First-principles data

With DFT-PBEsol, we obtain for ZnTe (at 2 GPa) a calculated smallest direct gap of 1.413 eV. In experiments on ZnTe (F-43m) at ambient pressure, the band gap is 2.26 eV (bulk).

Calculations on RbLiZrF6 (P312) with evGW@r2SCAN yield a calculated smallest direct gap of 12.55 eV.

With TASK, we obtain for SrCaZnS3 (C2/c) a calculated smallest direct gap of 3.696 eV.

With r2SCAN+D3(BJ)-ATM, we obtain for Cu2GeS2Se (Imm2) (ε_biax = -1% in the (001) plane) (remark: doubtful: the gap is so narrow that the bands may be crossed or inverted) a calculated smallest direct gap of 0.059 eV.

Calculations on BaGe2Te3 (P-3m1) with revTPSS yield a calculated smallest direct gap of 1.199 eV.

With DFT-PBEsol, we obtain for BaN6 (Fddd) (in the unit cell of CaN6) a calculated smallest direct gap of 3.842 eV.

Calculations on CsRbLu2O4 (P-6m2) with DFT-HSE06 yield a calculated smallest direct gap of 4.621 eV.

Calculations on MgZn3Se3Te (Amm2) (+3% equibiaxial strain in (001), other strain components zero) with DFT (LDA) yield a calculated smallest direct gap of 0.937 eV.

With DFT-r2SCAN, we obtain for ordered InP0.4As0.6 (Cm) (at 3 GPa) a calculated smallest direct gap of 0.670 eV. As measured, InP0.4As0.6 (alloy, F-43m) has a band gap of 0.79 eV (film, 77 K, photoluminescence).

Calculations on MgSnS2 (P3m1) with SCAN yield a calculated smallest direct gap of 1.905 eV.

Calculations on Rb4GaBr5 (I4) with r2SCAN0 yield a calculated smallest direct gap of 5.451 eV.

With evGW@r2SCAN, we obtain for B4P3N (Imm2) (+3% biaxial strain in the (010) plane) a calculated smallest direct gap of 1.483 eV.

With HSE06+D3(BJ), we obtain for C2CdN2S2 (P2_1/c) a calculated smallest direct gap of 4.211 eV.

With TASK, we obtain for ordered CaS0.5Se0.5 (P4/mmm) a calculated smallest direct gap of 3.617 eV.

With B3PW91, we obtain for AgAlSe2 (P3m1) (ε_biax = -0.5% in the (0001) plane) a calculated smallest direct gap of 2.198 eV. As measured, unstrained AgAlSe2 (I-42d) has a band gap of 2.5 eV.

With rVV10, we obtain for LaBrI2 (Cmcm) a calculated smallest direct gap of 2.290 eV.